Calculated properties

PBE gives orthorhombic Ti2N2O in Cmc2_1 (+1% uniaxial strain along [100]) a volume of 16.7 Å³ per atom.
PBEsol gives CdIn2SnO6 in P-6m2 (remark: doubtful: it includes the strain energy of another functional's geometry) an energy of formation of -1.32 eV per atom.
PBE gives TiVO4 in Cmmm a longest distance from O to its first shell of neighbours of 2.022 Å.
rigid-ion Morse (force field) gives clinoenstatite-type MgGeO3 (+1.2% uniaxial strain along [001]) a volume of 12.0 Å³ per atom. In experiments on unstrained MgGeO3 (C2/c), the volume is 10.88 Å³/atom (293 K, diffraction).
PBEsol predicts that monoclinic Ga2Al2P3As in Pm (+1.2% biaxial strain in the (100) plane) (remark: doubtful) has a mean electronic relative permittivity of 10.15 and a long-wavelength refractive index (mean over directions) of 3.187.
r2SCAN gives monoclinic MoSiC2 in Pm (Pm order with 50% unlike pairs) a volume of 11.6 Å³ per atom.
PBE predicts that hexagonal Fe2Mo in P6_3/mmc (remark: doubtful) has a density of states within about 0.4 eV of the Fermi level of 1.200 states/eV per atom, a spin polarisation near the Fermi level of 10.34 % and a largest spin moment on one atom of 1.200 μB.
PBE+D3(BJ) predicts that 3R-MoSSe in R3m (+1% uniaxial strain along [11-20]) has a volume of 18.4 Å³ per atom.
PBEsol gives rhombohedral LaYAl2O6 in R32 (remark: doubtful: it includes the strain energy of another functional's geometry) an energy of formation of -3.35 eV per atom.
PBE+U predicts that smithsonite (ZnCO3) in R-3c has a volume of 9.7 Å³ per atom. Experimentally, it has a volume of 9.39 Å³/atom (diffraction).
PBE predicts that orthorhombic Cr4NbN5 in Immm has a density of states within about 0.2 eV of the Fermi level of 0.572 states/eV per atom, a spin polarisation near the Fermi level of 40.87 % and a largest spin moment on one atom of 2.304 μB.
PET-OMat-S (machine-learned potential) predicts that hexagonal HfWN2 in P-6m2 has a volume of 10.8 Å³ per atom.
PBE gives cubic AlGa3Sb4 in P-43m (-2.4% biaxial strain in the (110) plane) an energy relative to the unstrained cell of 11.37 meV/atom and a mean in-plane stress, positive in tension of -2.534 GPa.
PET-OMat-S (machine-learned potential) gives orthorhombic TiW2NbSi4 in Pmm2 (+1.6% uniaxial strain along [100]) a volume of 15.3 Å³ per atom.
PBE gives Ba2ZrTiO6 in P4/mmm (-2.25% biaxial strain in the (001) plane) (remark: doubtful) a hole mass (harmonic mean over directions) of 1.218 m_e.
PBE predicts that cubic AgCo3 in Pm-3m (on the lattice of RhCo3) has a mean distance to the nearest neighbour of 2.562 Å and a mean distance from the Ag site to its 12 nearest neighbours of 2.562 Å.
WC gives hexagonal AuCu3 in P-6m2 a density of states within about 0.2 eV of the Fermi level of 0.308 states/eV per atom and a mean Fermi velocity of 10.57 10⁵ m/s.
PBE predicts that cubic Al3InAs4 in P-43m (-1% uniaxial strain along [110]) (remark: doubtful) has a mean electronic relative permittivity of 10.75 and a long-wavelength refractive index (mean over directions) of 3.279.
WC gives CsPbBr2Cl in P4/mmm (-0.8% biaxial strain in the (100) plane) a mean electron mass of 0.19 electron masses.
SevenNet-l3i5 (machine-learned potential) gives cubic Pb2ZnReO6 in Fm-3m a lowest optical phonon at the zone centre (negative if imaginary) of -122.7 cm⁻¹.
r2SCAN gives B2NP in R3m (-0.8% biaxial strain in the (11-20) plane) a calculated smallest direct gap of 1.535 eV.
PBEsol predicts that β-PbF2 (-2.4% biaxial strain in the (001) plane) has a mean electron mass of 0.71 electron masses.
LDA gives rhombohedral TaNb2ZrN4 in R3m a density of states within about 0.2 eV of the Fermi level of 0.424 states/eV per atom.
PBEsol gives TaNbP2 in Pc (+2% biaxial strain in the (001) plane) a lattice constant a of 4.781 Å, a lattice constant b of 4.782 Å, a lattice constant c of 6.034 Å, a density of 8.804 g/cm³, a mean distance to the nearest neighbour of 2.522 Å and a shortest distance from Ta to its first shell of neighbours of 2.524 Å.
PBE predicts that beta-Si3N4 (+1% biaxial strain in the (0001) plane) (remark: doubtful) has a mean electron mass of 0.76 electron masses. When Si3N4 (amorphous) is measured, the electron mass is 0.5 m_e (film, approximate value).
PBEsol predicts that orthorhombic Au3In5Sn3Sb in Amm2 (+1.5% biaxial strain in the (001) plane, other dimensions held) has a calculated band gap of 0.00 eV.
PBE predicts that trigonal AlB2N2P in P3m1 has a calculated smallest direct gap of 1.168 eV.
PBEsol gives zinc-blende CdS in F-43m a mean electron mass of 0.11 electron masses. Experimentally, CdS (phase not stated) has an electron mass of 0.2 m_e (isotropic).
PBE gives GaAlNP in Pmm2 (+1% uniaxial strain along [100]) a density of states at the Fermi level of 0.017 states/eV per atom, an energy relative to the unstrained cell of 0.847 meV/atom and a uniaxial stress, positive in tension of 1.830 GPa.
PBE predicts that monoclinic CoIrSi2 in P2_1 has an energy of formation of -0.57 eV per atom.
PET-MAD-S 1.6 (machine-learned potential) gives K2PdC2 in P-3m1 (+1.2% uniaxial strain along [0001]) a volume of 23.9 Å³ per atom.
SevenNet-l3i5 (machine-learned potential) predicts that tetragonal FePt2Ni in P4/mmm has an energy of formation of -0.03 eV per atom.